compound & space group & method & mean atomic volume [Å^3/atom] & measured \\
\hline
KAgI$_2$ & Cmc2$_1$ & r2SCAN+rVV10 & 36.9 & - \\
ScRh2Pb & Fm-3m & DFT (PBEsol) & 16.8 & - \\
ZnV$_2$MoO$_9$ & P4/n & r2SCAN meta-GGA & 14.1 & - \\
LiCd$_2$Cl$_5$ & P3m1 & r2SCAN+D4 & 24.1 & - \\
MoSi$_2$P$_4$ & P6$_3$/mmc & r2SCAN+rVV10 & 18.6 & - \\
Li$_2$SrMg$_3$ & P6/mmm & r2SCAN meta-GGA & 27.1 & - \\
TlPbSb & P-6m2 & DFT-LDA & 28.1 & - \\
Zr$_2$NSe & P6$_3$/mmc & r2SCAN meta-GGA & 16.0 & - \\
FrMgF$_3$ & Pm-3m & HSE06 hybrid DFT & 15.6 & - \\
rhombohedral BiI$_3$ & - & r2SCAN+rVV10 & 42.9 & volume = 42.23 Å³/atom (diffraction) \\
C15 ThRu$_2$ & - & r2SCAN meta-GGA & 18.6 & volume = 18.67 Å³/atom (diffraction) \\
ScGaAl$_2$ & P4/mmm & r2SCAN meta-GGA & 16.8 & - \\